First-principles data

indium nitride, (11-20) surface, 8.8 Å thick layer | DFT-PBE | calculated minimum direct band gap 0.405 eV [experiment: bulk InN (wurtzite, P63mc): band gap = 0.7 eV (298 K, approximate)]
lead(II) bromide in P63mc, 2D slab, 1L | HSE06@PBE | calculated minimum direct band gap 4.030 eV [experiment: bulk PbBr2 (Pnma): optical gap = 3.93 eV (8 K, two-photon excitation spectroscopy)]
In2SeS in Pmn21, (100) surface, 6.0 Å thick layer | HSE06@PBE | calculated minimum direct band gap 1.480 eV
CaBiS2F in P4/nmm, 2D slab, 1L | HSE03 | calculated minimum direct band gap 1.071 eV